Calculated properties

According to vdW-DF3-opt2, C2Ge7Si3 (P3m1) has a mean density of states in a window of roughly ±0.4 eV centred on EF of 0.148 states/eV per atom.

At the MACE-MPA-0 (machine-learned potential) level, InLuNb2O8 (Cm) shows a lowest q = 0 optical phonon frequency ν_opt (minus sign if imaginary) of 57.10 cm⁻¹.

According to r2SCAN meta-GGA, Fr2Li3I4Br (C2/m) has a V/N of 38.6 Å3/atom.

According to HSE06 hybrid DFT, Nb7Ti (P4/mmm) has a mean density of states in a window of roughly ±0.2 eV centred on EF of 1.257 states/eV per atom.

At the r2SCAN meta-GGA level, NRhTi2 (R-3m) shows an a-axis length of 2.939 angstrom, a c-axis lattice parameter of 19.73 angstrom, a volumetric mass density of 7.177 g/cm3 and a mean nearest-neighbour distance of 2.231 angstrom.

According to LAK, CInV2 (P6_3/mmc) has a mean density of states in a window of roughly ±0.2 eV centred on EF of 0.629 states/eV per atom.

At the DFT (PBEsol) level, KRbLaYTeS3 (Pm) (remark: doubtful) shows an electron effective mass m* of 0.55 mₑ.

At the HSE06 hybrid DFT level, monoclinic hafnium molybdate (C2/c) (+1% biaxial strain in the (001) plane) shows a V/N of 13.2 Å3/atom.

At the HSE06 hybrid DFT level, CaC2N2SeS (P-1) shows a volumetric mass density of 2.539 g/cm3, a mean nearest-neighbour distance of 1.515 angstrom, an a-axis length of 6.183 angstrom, a lattice parameter b of 6.239 angstrom, a c-axis lattice parameter of 7.832 angstrom and an average nearest-neighbor distance for sulfur atoms of 1.617 angstrom.

According to r2SCAN meta-GGA, Hg2SeTe3Zn2 (P3m1) (-2.4% biaxial strain in the (10-10) plane, other dimensions held) has a strain energy of 12.42 meV atom⁻¹ and an average in-plane normal stress (+ tensile, − compressive) of -2.873 GPa.

According to G0W0+BSE, β-cristobalite silicon dioxide (I-42d) (+3% shear strain between [110] and [001]) has a binding energy E_bind of the lowest momentum-direct exciton of 1.379 eV and a n_BSE(589 nm) of 1.501. Measurements on unstrained SiO2 (quartz, P3121) find a refractive index of 1.544 (at 589 nm, birefringent). Measurements on unstrained SiO2 (α-quartz, P3121) find an exciton binding energy of 0.6 eV (single crystal, approximate, absorption edge minus first exciton peak).

At the HISS level, AuNi2Pt3 (P4/mmm) (at 10 GPa) shows a calculated energy band gap of 0.00 eV.

According to DFT (PBEsol), Cu2MnPt (I4/mmm) has a mean density of states in a window of roughly ±0.2 eV centred on EF of 0.414 states/eV per atom, a mean Fermi speed of 5.837 10⁵ m/s, a spin polarization around the Fermi energy of -12.94 % and a largest atomic spin magnetic moment of 3.650 μ_B.

At the PBEsol+D3(BJ) level, BaBi2GaLi (I-4m2) (on the lattice of LiBaAlBi2) shows a mean density of states in a window of roughly ±0.2 eV centred on EF of 0.103 states/eV per atom.

At the r²SCAN+rVV10 level, Ba2Ni2SnSbGe4 (Amm2) shows a V/N of 21.9 Å3/atom.

At the HSE06 hybrid DFT level, CSi3 (P-4m2) shows a mean density of states in a window of roughly ±0.2 eV centred on EF of 0.046 states/eV per atom.

According to revM11, ordered Mg0.5Zn0.5O (P4/nmm) (+1.5% uniaxial strain along [100]) has a calculated Eg (direct) of 10.70 eV. In the lab, Mg0.5Zn0.5O (alloy, P63mc) shows a band gap of 4.5 eV (film).

According to HSE06 hybrid DFT, IrTa2Ti3 (R-3m) has a V/N of 16.6 Å3/atom.

At the PET-OMAD-S (machine-learned potential) level, hcp Sr (P63/mmc) shows an elastic constant C44 of 5.99 GPa, a VRH Poisson's ratio of 0.276, a polycrystalline longitudinal sound velocity of 2.675 km/s, a transverse elastic wave velocity in the polycrystal of 1.489 km/s and a Debye temperature derived from elastic moduli of 132.2 K. Measurements on Sr (Fm-3m) find a transverse speed of sound of 1520 m/s, or 1.52 km/s and a Debye temperature of 140 K. Measurements on Sr (fcc, Fm-3m) find a Poisson's ratio of 0.28 (polycrystal, derived from measured elastic moduli). Measurements on Sr (α (Cu type, fcc), Fm-3m) find a longitudinal speed of sound of 2.78 km/s.

At the r²SCAN+D4 level, AgAsCs2 (Cmcm) (+4.5% biaxial strain in the (001) plane, other dimensions held) shows a strain energy of 18.05 meV atom⁻¹ and an average in-plane normal stress (+ tensile, − compressive) of 1.540 GPa.

At the N12-SX level, F2HNa3 (Immm) (+0.8% uniaxial strain along [001]) shows a calculated Eg (direct) of 6.981 eV.

At the rev-vdW-DF2 level, ordered In0.2Al0.8P (R3m) (on the lattice of InGa4P5) shows a calculated Eg (direct) of 1.868 eV.

At the r²SCAN+rVV10 level, Ni2SbSn (P-6m2) shows a formation energy of -0.28 eV/atom.

According to PET-MAD-S 1.6+D3(BJ) (machine-learned potential), AsCuGa2S2 (I-4m2) has a lowest q = 0 optical phonon frequency ν_opt (minus sign if imaginary) of 71.84 cm⁻¹.

At the CHGNet 0.3.0 (machine-learned potential) level, ordered In0.75Al0.25P (Pm) (remark: without LO-TO splitting) shows a highest phonon wavenumber at q = 0 (without LO–TO splitting) of 296 cm⁻¹.

At the r2SCAN meta-GGA level, Ta2Cu2Si2AsP (P4mm) (on the lattice of Zr2Cu2Si2AsP) shows a mean nearest-neighbour distance of 2.553 angstrom and an average distance from the Ta site to its first coordination shell of 2.812 angstrom.

According to PET-OMat-S (machine-learned potential), defect chalcopyrite zinc gallium telluride (I-4) has a formation energy of -0.39 eV/atom.

At the vdW-DF3-opt1 level, AsCd2Ge2P3 (C2) shows an orientationally averaged effective hole mass (harmonic average) of 0.081 mₑ.

According to r²SCAN+SOC, Nb3W5 (I-4m2) has a V/N of 16.5 Å3/atom.

According to DFT-LDA, SbSeI (P63mc) has a calculated Eg (direct) of 1.130 eV.

At the DFT (PBEsol) level, ordered Mg0.25Cd0.75Te (P-43m) shows a V/N of 34.1 Å3/atom.

According to EAM (force field), ordered Mo0.25W0.75 (Immm) (-2% biaxial strain in the (010) plane) (remark: without LO-TO splitting) has a highest phonon wavenumber at q = 0 (without LO–TO splitting) of 279 cm⁻¹.